According to r2SCAN, TaCu5 intermetallic (C2/m, No. 12) has a cell volume per atom of 12.7 Å³/atom.
At the PBEsol level, the lanthanum cobalt indium sulfide La3CoInS7 (P63, No. 173) (without spin polarization) shows a cell volume per atom of 22.2 Å³/atom. In experiments on La3CoInS7 (P63), the volume is 23.24 Å³/atom (173 K, diffraction).
At the r²SCAN+D3(BJ)-ATM level, the iridium tin sulfide IrSnS4 (P2/m, No. 10) shows a cell volume per atom of 19.4 Å³/atom.
According to r2SCAN, PbHfO3 (I4/m) (at 5 GPa) has a cell volume per atom of 15.3 Å³/atom. Experimentally, PbHfO3 (Pbam) at ambient pressure has a volume of 14.10 Å³/atom (100 K, diffraction).
According to r2SCAN, the potassium thallium indium chloride K4TlInCl6 (C2/m, No. 12) ((010) plane strained biaxially by +0.5%) has a cell volume per atom of 32.0 Å³/atom.
At the EAM (force field) level, Cu2Al3 intermetallic (P-3m1, No. 164) ((10-10) plane strained biaxially by -1.6%) shows a cell volume per atom of 16.3 Å³/atom.
At the PBEsol level, In3Sn4 intermetallic (C2/m, No. 12) shows a cell volume per atom of 28.5 Å³/atom.
According to PET-OMat-S (machine-learned potential), InGa3P2Sb2 (I-4m2) has a cell volume per atom of 26.8 Å³/atom.
At the PBEsol level, Fe5Co4Ni intermetallic (P4/mmm, No. 123) shows a cell volume per atom of 11.0 Å³/atom.
At the PET-OMAD-S (machine-learned potential) level, the yttrium iridium germanide YIrGe2 (Cmcm, No. 63) (external pressure of 6 GPa) shows a cell volume per atom of 18.1 Å³/atom.
According to PBEsol, ScZrBi intermetallic (P4/nmm, No. 129) has a cell volume per atom of 23.6 Å³/atom.
According to PBEsol, CsHg2AlTe4 (I222) has a cell volume per atom of 37.4 Å³/atom.